{"formula": "orthorhombic Ag3Sn", "xc": "r²SCAN", "bulk modulus [GPa]": 90}
{"formula": "Os2AlSi", "sg": "No. 225", "xc": "r²SCAN", "resistivity at 300 K of a square wire 8 nm wide in r2SCAN [μΩ cm]": 16.5}
{"formula": "sodium iodide", "sg": "No. 166", "xc": "r²SCAN", "electronic permittivity by r2SCAN": 3.21, "experimental value": "NaI (Fm-3m): electronic permittivity = 2.96 (squared refractive index extrapolated from visible to infinite wavelength)"}
{"formula": "Cu2ZnSiTe4", "sg": "I-4", "xc": "r²SCAN", "density [g/cm³]": 5.71, "energy above competing phases [meV/atom]": 6, "cohesive energy [eV/atom]": 3.11, "experimental value": "Cu2ZnSiTe4 (stannite, I-42m): density = 5.77 g/cm³ (300 K, X-ray)"}
{"formula": "CdB21N21", "sg": "No. 174", "xc": "r2SCAN+D4", "volume [Å³ per atom]": 11.8}
{"formula": "BaB2C5", "sg": "No. 5", "xc": "r²SCAN", "formation energy [eV per atom]": -0.26}
{"formula": "SrAgP", "sg": "No. 194", "xc": "derived from strained cells' stresses (r2SCAN)", "speed of longitudinal sound [km/s]": 4.6}
{"formula": "matlockite-type calcium fluorobromide", "xc": "r2SCAN+rVV10", "formation energy [eV per atom]": -3.33}
{"formula": "YNi2Si2", "sg": "No. 139", "xc": "PBEsol", "resistivity at 300 K of a square wire 8 nm wide [μΩ cm]": 18.9}
{"formula": "ZrTiSe4", "sg": "P2/m", "xc": "r2SCAN+D4", "volume [Å³ per atom]": 24.2, "experimental value": "volume = 23.13 Å³/atom (diffraction)"}
{"formula": "AgGeSbTe3", "sg": "No. 156", "xc": "r2SCAN+rVV10", "volume [Å³ per atom]": 27.4}
{"formula": "Na5As2H", "sg": "No. 38", "xc": "r²SCAN", "calculated Kane energy of the transition across the least direct gap [eV]": 2.01, "calculated height of the onset of absorption above the band gap [eV]": 0.11}
{"formula": "BAsO3", "sg": "No. 9", "xc": "r²SCAN", "density [g/cm³]": 3.12, "cohesive energy [eV/atom]": 5.39}
{"formula": "YSbI6", "sg": "No. 149", "xc": "PBE+D3", "magnetic moment [μB per atom]": 0.00}
{"formula": "Sc2NF2", "sg": "No. 164", "xc": "r2SCAN+rVV10", "width of the clear window above the lowest plasmon [eV]": 0.11, "width of the hyperbolic range of photon energy [eV]": 1.80, "chroma C*": 32, "lightness L*": 61, "redness a*": 31, "yellowness b*": 7}
{"formula": "Cs2SCl5", "sg": "No. 123", "case": "gap: G0W0, wavelength: 589, thickness: 500", "xc": "an independent-particle absorption spectrum (r2SCAN+rVV10, shifted to G0W0's gap)", "calculated height of the onset of absorption above the band gap [eV]": 0.31, "refractive index at 589 nm": 2.28, "birefringence at 589 nm": 0.729}
{"formula": "K2GeCl6", "sg": "No. 164", "xc": "the Bethe-Salpeter equation (on r2SCAN's bands)", "binding energy of the lowest singlet exciton by the Bethe-Salpeter equation [eV]": 1.293, "height of the first bright exciton above the lowest singlet [meV]": 597, "height of the lowest singlet exciton above the lowest triplet [meV]": 230.1}
{"formula": "NbAu2", "sg": "No. 71", "xc": "r²SCAN", "magnetic moment [μB per atom]": 0.00}
{"formula": "Sr2CaF6", "sg": "No. 71", "xc": "r²SCAN", "magnetic moment [μB per atom]": 0.00}
{"formula": "ThOCl2", "sg": "No. 11", "xc": "r²SCAN", "electronic permittivity by r2SCAN": 3.99}
{"formula": "tetragonal barium tungstate", "xc": "HSE06", "magnetic moment [μB per atom]": 0.00}
{"formula": "LiNiCuSi", "sg": "No. 216", "xc": "r²SCAN", "phonon-limited resistivity at 300 K [μΩ cm]": 6.2}
{"formula": "NaGa5Ge", "sg": "P4/nmm", "xc": "r2SCAN+rVV10, from the Fermi surface", "mean plasma frequency [eV]": 6.38}
{"formula": "Mg2CdSb2", "sg": "P3m1", "xc": "r²SCAN", "formation energy [eV per atom]": -0.35}
{"formula": "Hf3Ru2Pd", "sg": "No. 164", "xc": "r²SCAN", "formation energy [eV per atom]": -0.73}
{"formula": "NaCuS4", "sg": "P2/m", "xc": "r²SCAN", "magnetic moment [μB per atom]": 0.00}
{"formula": "TiRuBe2", "sg": "No. 225", "xc": "PBE", "density [g/cm³]": 6.05, "energy above competing phases [meV/atom]": 166, "cohesive energy [eV/atom]": 5.16, "states at Fermi level [per eV per atom]": 0.74}
{"formula": "YGeSbO6", "sg": "No. 149", "xc": "HSE06", "volume [Å³ per atom]": 12.1}
{"formula": "Nb2O2Cl3F", "sg": "No. 5", "xc": "r2SCAN+rVV10 with independent particles and HSE06's gap, where absorption reaches 1 per μm", "remark": "by direct transitions alone, 0.30 eV above the indirect gap", "photon energy at which absorption reaches 1 per μm [eV]": 2.03}
{"formula": "YAl6SiP8", "sg": "No. 156", "xc": "r²SCAN", "magnetic moment [μB per atom]": 0.00}
{"formula": "NaSbP2S6", "sg": "No. 4", "xc": "DD-r2SCANH with spin-orbit coupling", "calculated band gap [eV]": 3.40}
{"formula": "Ta2B", "sg": "I4/mcm", "xc": "r2SCAN, for the best-conducting or the mean polarisation", "remark": "above a zero of ε1 at 2.12 eV that is too damped to count", "energy of the lowest plasmon for the best-conducting or the mean polarisation [eV]": 22.72}